EV93 run on FeVO4 (space group I-4m2), Sn substituting for V, 1 in 4 finished: theoretical max. energy gap near E_F = 1.190 eV, theoretical HOMO-LUMO energy gap ΔE_HL = 0.000 eV [measured: undoped FeVO4 (phase I, P-1): band gap 2.1 eV]
r2SCAN+D3(BJ)+SOC run on orthorhombic Hf₂N (space group Pnnm, No. 58), (010)-oriented surface, 5.4 Å thick layer (remark: doubtful: it includes the strain energy of another functional's geometry) finished: surface formation energy = 2.94 J/m^2
MACE-MPA-0 (machine-learned potential) run on orthorhombic Au₃La₃Mg₂Sn (space group Amm2, No. 38) finished: ΔE_f = -0.75 eV atom⁻¹
PBEsol run on tetragonal Al₆CoRh₃Ru₂ (space group I4/mmm, No. 139), neutral Rh vacancy (V_Rh) (14-fold site), 24-atom simulation cell, with respect to the elemental phases (remark: doubtful) finished: defect formation energy = 2.60 eV
r2SCAN run on tetragonal CIn₂Ni₆ (space group P4/mmm, No. 123), substitutional N on the C site (N_C), 1 in every 4 substituted finished: ΔE_sub = -0.11 eV
PBEsol run on monoclinic In₇NP₆ (space group Cm, No. 8), substitutional Si on the In site (Si_In) (site 3 of 7), 1 in every 21 substituted (remark: doubtful) finished: ΔE_sub = 0.34 eV
PET-OMat-S (machine-learned potential) run on monoclinic Al₅As₂Ga₂P₅ (space group Cm, No. 8) finished: isotropic shear modulus μ (Hill approximation) = 45.04 GPa, E_Hill = 112.8 GPa, Poisson's ratio (Hill) = 0.252, Vickers hardness H_V from an empirical formula = 6.801 GPa
PBEsol run on hexagonal NiSn₃ (space group P6₃/m, No. 176), (10-10)-oriented surface, 12.2 Å thick layer finished: density of states N(E) averaged over approximately E_F ± 0.2 eV = 0.433 states/eV per atom
mBEEF run on Sb2STe2 (space group Cm), neutral S interstitial, 30-atom cell finished: theoretical HOMO-LUMO energy gap ΔE_HL = 0.091 eV
PBEsol run on hexagonal Fe₃VZr₂ (space group P6₃/mmc, No. 194), substitutional Ta on the vanadium site (Ta_V), 1 in every 6 substituted finished: density of states N(E) averaged over approximately E_F ± 0.4 eV = 1.154 states/eV per atom, DOS spin polarization near E_F = -14.63 %, M_tot per cell = 13.67 μ_B, maximum spin magnetic moment on a single atom = 1.147 μ_B
SevenNet-l3i5 (machine-learned potential) run on Zr6C2O (space group Pnnm), (010) surface, 8.5 Å film finished: surface formation energy = 1.29 J/m^2
mBEEF run on SiTe₂, neutral Te vacancy (V_Te) (site 2 of 2) in a sheet, 24-site supercell finished: conduction band minimum below the vacuum level = 3.70 eV
v2-sregTM run on hexagonal AsMn₂Sb (space group P-6m2, No. 187), (11-20)-oriented surface, 3.7 Å thick layer finished: theoretical VBM–CBM gap = 0.00 eV
PBEsol run on TaRu5Al4 (space group P4/mmm), neutral Al-on-Ta antisite, 40-atom cell finished: density of states N(E) averaged over approximately E_F ± 0.4 eV = 0.618 states/eV per atom
HSE06 run on tetragonal La₂MgN₂ (space group I4/mmm, No. 139), substitutional Cd on the Mg site (Cd_Mg), 1 in every 5 substituted finished: ΔE_sub = 0.31 eV
PBEsol run on chalcopyrite CuInTe₂, substitutional Ta on the In site (Ta_In), 1 in every 8 substituted finished: ΔE_sub = 2.33 eV
rev-vdW-DF2 run on epsilon-InSe (space group P-6m2, No. 187), 2D sheet, 1L finished: conduction band minimum below the vacuum level = 4.69 eV [measured: InSe (layered, R3m): electron affinity 4.45 eV (few layers)]
r2SCAN+D3(BJ) run on orthorhombic S₄SnZr (space group Pmc2₁, No. 26) finished: m_e* = 0.53 m0
r2SCAN run on tetragonal PdV (space group P4/mmm, No. 123), (110)-oriented surface, 7.5 Å thick layer (remark: doubtful) finished: surface formation energy = 2.17 J/m^2
r2SCAN run on monoclinic BC₂Fe₃Sc₆Zn₃ (space group C2/m, No. 12) finished: ΔE_f = -0.33 eV atom⁻¹
GW (G0W0 from PBE) run on triclinic Cs₂GeSe₄ (space group P-1, No. 2) finished: theoretical max. energy gap near E_F = 3.059 eV, theoretical HOMO-LUMO energy gap ΔE_HL = 3.059 eV
PET-OMat-S+D3(BJ) (machine-learned potential) run on Ga5AlP5Sb (space group Pmm2) finished: isotropic shear modulus μ (Hill approximation) = 42.01 GPa, E_Hill = 106.2 GPa, Poisson's ratio (Hill) = 0.264, Vickers hardness H_V from an empirical formula = 6.344 GPa
TASK run on orthorhombic Al₃As₃In₂P₂ (space group Imm2, No. 44), (100)-oriented surface, 8.1 Å thick layer finished: ionization energy = 5.41 eV
HSE12s run on rhombohedral IrLiO₆Pb₂ (space group R3, No. 146), substitutional Bi on the Pb site (Bi_Pb) (site 2 of 2), 1 in every 8 substituted (remark: doubtful: the cell isn't fully relaxed) finished: density of states N(E) averaged over approximately E_F ± 0.4 eV = 0.125 states/eV per atom